Simulation summary

DFT-PBE predicts that a (10-10)-oriented surface of 6H-ZnS in P63mc (d_slab = 11.1 Å) has a computed bandgap of 0.9 eV. Experimentally, bulk ZnS (6H, P63mc) has a band gap of 3.84 eV.
HSE06@PBE gives In2Al2Se3S3 in C2 a computed bandgap of 1.6 eV.
PBE0@PBE predicts that a (110)-oriented surface of CaSO4 in F-43m (d_slab = 9.0 Å) has a computed bandgap of 6.5 eV.
hybrid DFT (HSE06) gives dolomite CaMgC2O6 in R-3 a computed bandgap of 7.2 eV.
HSE06@PBE predicts that matlockite PbFCl has a computed bandgap of 4.4 eV. In experiments on it, the optical gap is 4.59 eV (single crystal, transmission edge).
DFT-PBEsol gives a (11-20)-oriented surface of SnSeTe in P3m1 (d_slab = 6.2 Å) a computed bandgap of 0.0 eV.
rev-vdW-DF2 predicts that MgCl2 in Pmma has a computed bandgap of 4.2 eV. Experimentally, MgCl2 (R-3m) has a band gap of 9.2 eV.
HSE06@PBE predicts that a (11-20)-oriented surface of InAl2N3 in P3m1 (d_slab = 8.1 Å) has a computed bandgap of 2.1 eV.
DFT (r2SCAN) predicts that the (0001) surface of 4H-Ag in P63/mmc (16.9 Å film) has a computed bandgap of 0.0 eV. Experimentally, bulk Ag (Fm-3m) has a band gap of 0 eV (a metal, no gap).
rev-vdW-DF2 gives AlB2N3 in Amm2 a computed bandgap of 3.2 eV.
DFT-PBE predicts that a (010)-oriented surface of orthorhombic Cd2SnO4 (d_slab = 14.9 Å) has a computed bandgap of 0.5 eV.
DFT-PBEsol gives a (001)-oriented surface of C49 ZrSi2 (d_slab = 11.0 Å) a computed bandgap of 0.0 eV. When bulk ZrSi2 (Cmcm) is measured, the band gap is 0 eV (metallic, no gap).
PBE0 gives MgV2O6 in C2/m a computed bandgap of 4.8 eV.
r2SCAN+rVV10 predicts that SnPtS2Se2 in C2/m has a computed bandgap of 0.0 eV.
DFT (r2SCAN) gives GeBiSbTe4 in Cm a computed bandgap of 0.3 eV. As measured, GeBiSbTe4 (trigonal, R-3m) has a band gap of 0.2 eV.
HSE06@PBE predicts that a (11-20)-oriented surface of GaAlN2 in P3m1 (d_slab = 6.3 Å) has a computed bandgap of 3.5 eV.
DFT-PBE gives a (010)-oriented surface of MnVP2 in Pmn21 (d_slab = 10.6 Å) (remark: doubtful) a computed bandgap of 0.0 eV.
PBE0@PBE gives the (010) surface of Mg2SnO4 in Pbam (9.8 Å film) a computed bandgap of 5.4 eV.
rev-vdW-DF2 gives HfZrS4 in C2/m a computed bandgap of 0.8 eV.
DFT (LDA) gives a (100)-oriented surface of RuS2 in Pnnm (d_slab = 11.3 Å) a computed bandgap of 0.0 eV. In the lab, bulk RuS2 (Pa-3) shows a band gap of 1.4 eV.
PBE+D3(BJ) predicts that a (110)-oriented surface of rock-salt BaS (d_slab = 15.7 Å) has a computed bandgap of 1.7 eV. As measured, bulk BaS (Fm-3m) has a band gap of 3.81 eV (an indirect gap, at an unstated temperature).
DFT (LDA) predicts that a two-dimensional structure of CuSn3O4 in Pmm2 (2-layer stack) has a computed bandgap of 0.0 eV.
PBE0@PBE gives Hf3ZrSe8 in C2/m a computed bandgap of 1.9 eV.
DFT-PBEsol gives the (001) surface of MnGe in P213 (7.0 Å film) a computed bandgap of 0.0 eV. As measured, bulk MnGe (P213) has a band gap of 0 eV (a metal, no gap).